Calculated properties

When ZnGe4AsF (space group No. 51) is calculated with r2SCAN meta-GGA, the theoretical density is 5.12 g cm⁻³, the E_coh per atom is 3.55 eV/atom and the electronic DOS g(E_F) is 0.001 per eV per atom.
We ran RPBE on the Cu(111) surface under −1% strain at 150 °C and 10000 Pa and found that its min. ΔE_ex with the 2nd layer is 0.00 eV and its activation barrier for the O + H reaction is 1.05 eV.
We ran DFT (PBE) on AcRu2 (space group P63/mmc) and found that its volume is 20.2 Å³ per atom.
We ran r2SCAN meta-GGA on NpBi2 (space group Cmce) and found that its calculated VBM–CBM gap is 0.00 eV.
We ran DFT (PBEsol) on a doped Al3GaAs3P layer (d = 1.15 µm, N = 1·10¹⁵ cm⁻³) and found that its formation enthalpy from the binaries is 11.5 meV atom⁻¹.
When the (001) surface of Tb2Mg3Ni3 (space group Cm) is calculated with RPBE, the adsorption energy of intact N2 (RPBE) is -0.60 eV.
We ran the study of a defect (r²SCAN+rVV10, against HSE06's band edges) on substitutional bismuth on the lead site in matlockite-type PbBrF and found that its ΔE_f of the defect at midgap under optimal growth conditions for its formation is -0.29 eV.
We ran r²SCAN+rVV10 on CsPd2Pb (space group No. 129) and found that its ΔE_f is -0.03 eV/atom.
When Y3Co4Ge2Si2 (space group I4/mmm) is calculated with r2SCAN meta-GGA, the net magnetic moment μ is 0.05 μB/atom.
We ran NEVPT2 on NaMgVO4 (space group No. 62) and found that its Ni²⁺ ³T_2 absorption band energy is 0.81 eV, its d–d excitation energy to the ³T_1(F) state of nickel(II) is 1.45 eV and its E(³T_1(P)) of Ni²⁺ is 3.11 eV.
When CaAgP3O9 (space group No. 2) is calculated with r2SCAN meta-GGA, the calculated E_g^dir is 3.78 eV.
When CsTa3Se6 (space group No. 162) is calculated with DFT (PBE), the ΔE_f is -0.90 eV/atom.
When RbLaO2 (space group No. 166) is calculated with HSE06 hybrid DFT, the calculated VBM–CBM gap is 4.86 eV.
We ran PBEsol on Ge: germanium with 2 O and 1 Si added, structure c1a950 and found that its energy relative to the initial configuration is -1.95 eV.
We ran r2SCAN meta-GGA on Ca2PbBi2O9 (space group No. 148) and found that its ΔE_f is -1.65 eV/atom.
Experimentally, CaMgSi2O6 (diopside, C2/c) has a formation enthalpy of -3206.2 kJ/mol, or -3.323 eV/atom (298 K). When CaMgSi2O6 (space group No. 1) is calculated with r2SCAN meta-GGA, the ΔE_f is -3.14 eV/atom.
We ran r2SCAN meta-GGA on MgAs2O6 (space group No. 15) and found that its ΔE_f is -1.74 eV/atom.
When CsSrH3 (space group No. 221) is calculated with HSE06 hybrid DFT, the calculated E_g^dir is 3.85 eV.
We ran r²SCAN on GeO2, doped with 10^16 cm⁻³ Ga, grown at 1100 °C with anion share 1 and 10^0 bar of hydrogen, annealed at 1000 °C (remark: hydrogen from H2 or its compound with the anion, whichever gives it the lower chemical potential) and found that its electronic chemical potential μ_e at T = 300 K is 0.217 eV, its log₁₀ of the solubility C_sol in cm⁻³ is 20.53 and its supersaturation Δμ is -2.18 eV.
When Lu3InSe6(131) surface (space group No. 12) is calculated with r²SCAN+rVV10, the specific surface energy is 0.57 J/m2.
As measured, TiO2 (P42/mnm) has a band gap of 3.03 eV (rutile). We ran HSE06 hybrid DFT on rutile TiO2 and found that its calculated VBM–CBM gap is 3.44 eV.
When Ba2Ir2Al (space group No. 15) is calculated with DFT (PBE), the volume is 25.4 Å³ per atom.
We ran r²SCAN+rVV10 on Cs2PdBr4(100) surface (space group No. 139) and found that its specific surface energy is 0.20 J/m2.
We ran r²SCAN+rVV10 on the (001) surface of Tl2ZnO2Cl4 (space group C2/m) and found that its VBM depth below vacuum (semi-local functional) is 7.71 eV and its CBM depth below vacuum (semi-local functional) is 6.01 eV.